Computed values

SbS2 (C2/m), +3% biaxial strain in the (001) plane | HSE06+D3(BJ) | calculated band gap 1.53 eV
Al2Cd3P4 (C2/c) | r²SCAN | mean radius of the first coordination shell around the cadmium site 3.141 angstrom
Hf2MoPt (P4/mmm) | HSE | calculated band gap 0.00 eV
h-zirconium ruthenium phosphide | DFT-LDA (remark: doubtful: the average over energy may be far from the value at the Fermi level itself, and can even change the other way) | DOS within ~0.2 eV of EF 0.649 states/eV per atom
InMnY (C2/m) | vdW-DF-cx | DOS within ~0.2 eV of EF 0.661 states/eV per atom
UBC (uranium borocarbide) (Cmcm), +1.6% biaxial strain in the (001) plane | PET-OMat-S (machine-learned potential) | elastic strain energy 7.446 meV atom⁻¹ | avg. in-plane stress (+ = tension) 6.117 GPa
HfO14Y4Zr3 (R-3m) | GGA-PBEsol | E_form -3.58 eV atom⁻¹
Sn2GeSi (I-42d) | PBEsol+D3(BJ) | calculated band gap 0.00 eV
Al2CuInO5 (P3m1), on the lattice of Sc2CuInO5 | HSE (remark: doubtful: the k-mesh, or the interpolation on it, may be too coarse) | maximum local spin moment 0.045 μ_B
Nb3Se2 (I4/mmm), +1% biaxial strain in the (001) plane | rev-vdW-DF2 | cell volume per atom 19.7 Å³/atom
CoFe3Mn2Pt2 (Amm2) | r²SCAN | DOS within ~0.2 eV of EF 0.340 states/eV per atom | spin polarisation near the Fermi level -18.25 % | maximum local spin moment 3.741 μ_B
bismuthinite (bismuth trisulfide), at 6 GPa | r2SCAN+rVV10 | calculated band gap 1.26 eV; vs expt.: Bi2S3 (Pnma) at ambient pressure: band gap = 1.3 eV (298 K)
Ba2NiZn3Si2 (P3m1) | MACE-MPA-0 (machine-learned potential) | bulk modulus B 50 GPa
F9GaSc2 (P-3m1), -3.6% uniaxial strain along [0001] | GGA-PBEsol (remark: doubtful) | mh* (harmonic average over directions) 3.092 m_e
Fe2Hf2Zn (Immm) | r²SCAN | D_calc 11.55 g/cc | mean NN distance 2.386 angstrom | lattice parameter a 4.050 angstrom | lattice constant b 5.104 angstrom | unit cell dimension c 7.426 angstrom | average distance from the Fe site to its 10 nearest neighbors 2.647 angstrom
CrB-type yttrium monosilicide | GGA-PBEsol | transverse sound velocity vt of the polycrystalline aggregate 3.848 km/s | elastic Debye temperature θD 458.6 K
AsGa2P (P-3m1) | PBEsol+D3(BJ) | DOS within ~0.4 eV of EF 0.384 states/eV per atom
In2AsSb (P4/nmm), started as Pmmn | r²SCAN (remark: doubtful) | DOS within ~0.2 eV of EF 0.312 states/eV per atom
orthorhombic silicon diselenide, -3% biaxial strain in the (001) plane | DFT-LDA (remark: doubtful: it relaxed to a cell whose proportions differ from the given one's by over 8%) | elastic strain energy 6.548 meV atom⁻¹ | avg. in-plane stress (+ = tension) -1.226 GPa
Se5Te3Zn8 (Cm) | GW (G0W0 from r2SCAN) | calculated band gap 2.01 eV
LaNa2S4Y (P2/m) | SevenNet-0 (machine-learned potential) | cell volume per atom 24.5 Å³/atom
Sr6In2O (Fm-3m) | HSE | lowest zone-center optical phonon frequency (negative if imaginary) -32.40 1/cm
CN3Nb3Ti (R3m), -3% biaxial strain in the (10-10) plane | GGA-PBEsol | DOS within ~0.2 eV of EF 0.395 states/eV per atom | elastic strain energy 36.01 meV atom⁻¹ | avg. in-plane stress (+ = tension) -18.96 GPa
LaLiO2 (R-3m) | sX-LDA | calculated band gap 5.06 eV
Ga2B4N5P (P3m1) | r2SCAN+rVV10 | cell volume per atom 10.3 Å³/atom
As3N5 (C2/c) | vdW-DF3-opt1 | effective mass of electrons 0.35 m_e
C6HfMo2Ti4Zr (Pm) | GGA-PBEsol | E_form -0.60 eV atom⁻¹
AlIrNbNi (P42/mmc) | PET-OMat-S (machine-learned potential) | lowest zone-center optical phonon frequency (negative if imaginary) -101.0 1/cm
Al7CoCu6 (P2/m), +0.75% biaxial strain in the (001) plane | r2SCAN+rVV10 (remark: doubtful: the k-mesh, or the interpolation on it, may be too coarse) | DOS within ~0.4 eV of EF 0.243 states/eV per atom
AlGaIn2Se6 (R3m), +1.5% uniaxial strain along [11-20], other dimensions held | r2SCAN+D3(BJ) | calculated direct band gap 0.934 eV
Na3PO4 (tribasic sodium phosphate) (Pnma) | GGA-PBEsol (remark: doubtful) | mh* (harmonic average over directions) 7.136 m_e
C20H12N4S4 (C2/c), at 3 GPa | r2SCAN+D3(BJ) | lattice parameter a 10.59 angstrom | lattice constant b 8.422 angstrom | unit cell dimension c 17.33 angstrom | D_calc 1.918 g/cc | mean NN distance 1.250 angstrom | shortest S–neighbor distance in the first coordination shell 1.606 angstrom; vs expt.: C20H12N4S4 (C2/c): a = 11.796, b = 8.562, c = 18.814 Å (single crystal, 293 K, single-crystal X-ray diffraction, on the paper's own axes)